{"compound": "SrScCu10", "space_group": "P6/mmm", "system": "at 8 GPa", "method": "PBE", "volume [Å3/atom]": 14.2}
{"compound": "wurtzite AlP", "space_group": "P63mc", "method": "GFN1-xTB (tight binding)", "volume [Å3/atom]": 21.5}
{"compound": "hexagonal close-packed ruthenium metal", "system": "biaxially strained by -0.75% in the (10-10) plane", "method": "EAM (force field)", "volume [Å3/atom]": 13.5, "experiment": "unstrained Ru (P63/mmc): volume 13.57 Å³/atom (diffraction)"}
{"compound": "C5MoTi2Zr2", "space_group": "R3m", "system": "biaxially strained by +3% in the (0001) plane", "method": "PBEsol", "volume [Å3/atom]": 11.5}